First-principles data

LuTaO4 (space group P21/c), Zr incorporated on the Ta sublattice, 1/8 substitution; r²SCAN; computed widest gap near the Fermi level 4.189 eV; computed gap between filled and empty levels 0.000 eV
Sn3O4 (space group P21/c); HSE06+D3(BJ); computed widest gap near the Fermi level 2.524 eV; computed gap between filled and empty levels 2.524 eV; vs expt.: Sn3O4 (P21/c): band gap = 2.61 eV (nanostructure, diffuse reflectance)
ordered In0.375Ga0.25Al0.375N (space group Cmm2); SCAN0; computed widest gap near the Fermi level 3.203 eV; computed gap between filled and empty levels 3.203 eV
CdZn6S7 (space group R3m), Hg incorporated on the Zn sublattice (site 2 of 6), 1/18 substitution; HSE; computed widest gap near the Fermi level 2.634 eV; computed gap between filled and empty levels 2.634 eV
CsAuH3 (space group I4/mmm); r²SCAN; computed widest gap near the Fermi level 3.185 eV; computed gap between filled and empty levels 3.185 eV
ordered In0.375Ga0.625Se0.625S0.375 (space group P3m1), As incorporated on the Se sublattice (site 5 of 5), 1/15 substitution; r2SCAN+D3(BJ)-ATM (remark: doubtful); computed widest gap near the Fermi level 0.900 eV
orthorhombic LaTaO4; mTASK; computed widest gap near the Fermi level 4.737 eV; computed gap between filled and empty levels 4.737 eV
ScGe2TaO8 (space group I-4m2), S substituting for O (site 1 of 2), 1 in 32; r2SCAN+D3(BJ); computed widest gap near the Fermi level 3.455 eV; computed gap between filled and empty levels 3.455 eV
Hg3PI3 (space group Pm), Cd incorporated on the Hg sublattice (2-fold site), 1/12 substitution; r²SCAN; computed widest gap near the Fermi level 1.113 eV; computed gap between filled and empty levels 1.113 eV
Zn4S2SeTe (space group P-4m2); HSE; computed widest gap near the Fermi level 2.000 eV; computed gap between filled and empty levels 2.000 eV
ordered GeS0.125Se0.375Te0.5 (space group Pm); r2SCAN0; computed widest gap near the Fermi level 1.475 eV; computed gap between filled and empty levels 1.475 eV
ordered In0.5Ga0.25Al0.25N (space group I-4), Cd incorporated on the In sublattice (site 1 of 2), with 25% cadmium; HSE; computed widest gap near the Fermi level 0.927 eV; computed gap between filled and empty levels 0.059 eV; net spin moment of the cell 0.999 μB; largest spin moment on one atom 0.273 μB
BeZnTe2 (space group P3m1), Ga incorporated on the Zn sublattice, 1/9 substitution; GGA-PBEsol; computed widest gap near the Fermi level 1.053 eV; computed gap between filled and empty levels 0.000 eV
Sr8Bi4OF2 (space group I4/mmm), Sn incorporated on the Bi sublattice (14-fold site), 1/8 substitution; r²SCAN (remark: doubtful: the moment doesn't fit the electron count, so bands are partly filled on this k-mesh); computed widest gap near the Fermi level 0.829 eV; computed gap between filled and empty levels 0.000 eV
Cd2OS (space group Pnma), neutral missing S atom, cell size N_atoms = 32; r2SCAN+D4; computed widest gap near the Fermi level 0.627 eV; computed gap between filled and empty levels 0.627 eV
Sr2CaNAs (space group Imma), C incorporated on the As sublattice, 1/6 substitution; HSE; computed widest gap near the Fermi level 1.101 eV; computed gap between filled and empty levels 1.101 eV; net spin moment of the cell 1 μB; largest spin moment on one atom 0.738 μB
Ag2HgSe2 (space group C2/m), neutral missing Se atom, cell size N_atoms = 35; DFT-LDA; computed widest gap near the Fermi level 0.763 eV; computed gap between filled and empty levels 0.763 eV
LaBSiO5 (space group P31), neutral He interstitial, 24-atom cell; HSE (remark: doubtful: the cells may differ in a second way, such as a distortion that only some of them made, so their differences needn't come from the stated change); computed widest gap near the Fermi level 7.432 eV; computed gap between filled and empty levels 7.432 eV
ZrSiO4 (space group I41/amd), Rh substituting for Si, 1 in 6; DD-RSH-CAM (remark: doubtful); computed widest gap near the Fermi level 4.539 eV; vs expt.: undoped ZrSiO4 (body-centred tetragonal, I41/amd): band gap = 6.5 eV (approximate experimental value)
hexagonal diamond Si, substitutional Ti dopant, 1/36 substitution; M06-SX; computed widest gap near the Fermi level 0.970 eV; computed gap between filled and empty levels 0.970 eV; vs expt.: undoped Si (4-layer polytype, P63/mmc): band gap = 1.2 eV (optical transmission)
YCuS2 (space group P21/c), Zr incorporated on the Y sublattice, 1/8 substitution; HSE; computed widest gap near the Fermi level 1.319 eV; computed gap between filled and empty levels 0.815 eV; net spin moment of the cell 1 μB; largest spin moment on one atom 0.599 μB
Cs3MnH5 (space group I4/mcm), neutral Mn vacancy, 36-atom cell; HSE; computed widest gap near the Fermi level 1.258 eV; computed gap between filled and empty levels 0.086 eV; net spin moment of the cell 13 μB; largest spin moment on one atom 3.803 μB
BaSrBiAt (space group R3m); DD-r2SCANH; computed widest gap near the Fermi level 1.901 eV; computed gap between filled and empty levels 1.901 eV
Rb2CuVS4 (space group Fddd), Sn incorporated on the vanadium sublattice, 1/4 substitution; HISS; computed widest gap near the Fermi level 1.490 eV; computed gap between filled and empty levels 1.235 eV; net spin moment of the cell 1 μB; largest spin moment on one atom 0.456 μB
wurtzite ZnS (space group P63mc), Te incorporated on the S sublattice, with 12.5% tellurium; DD-r2SCANH; computed widest gap near the Fermi level 3.212 eV; computed gap between filled and empty levels 3.212 eV; vs expt.: undoped ZnS (2H, P63mc): band gap = 3.91 eV (2 K, gap at Gamma)
KTlPb2Br6 (space group R3); HSE12s; computed widest gap near the Fermi level 3.131 eV; computed gap between filled and empty levels 3.131 eV
SnB2TiO6 (space group R-3); RS-DDH; computed widest gap near the Fermi level 3.470 eV; computed gap between filled and empty levels 3.470 eV
Y2Cu2O5 (space group Pnma), Au incorporated on the Cu sublattice (4-fold site), 1/8 substitution; HSE; computed widest gap near the Fermi level 2.225 eV; computed gap between filled and empty levels 0.073 eV
ordered Cd0.25Zn0.75S0.75Se0.25 (space group Cm); r2SCAN+D3(BJ)-ATM; computed widest gap near the Fermi level 2.124 eV; computed gap between filled and empty levels 2.124 eV
ordered InCl0.25I0.75 (space group Cmmm), neutral missing Cl atom, cell size N_atoms = 32; GGA-PBEsol (remark: doubtful: the cell's symmetry or starting geometry may have kept it from a lower structure); computed widest gap near the Fermi level 0.685 eV; computed gap between filled and empty levels 0.000 eV
RbSb (space group P212121), Pb incorporated on the Sb sublattice (7-fold site), 1/16 substitution; SCAN0; computed widest gap near the Fermi level 1.424 eV; computed gap between filled and empty levels 1.424 eV; net spin moment of the cell 1 μB; largest spin moment on one atom 0.216 μB; vs expt.: undoped RbSb (P212121): band gap = 0.88 eV
AgGaSTe (space group Cc); r2SCANh; computed widest gap near the Fermi level 1.665 eV; computed gap between filled and empty levels 1.665 eV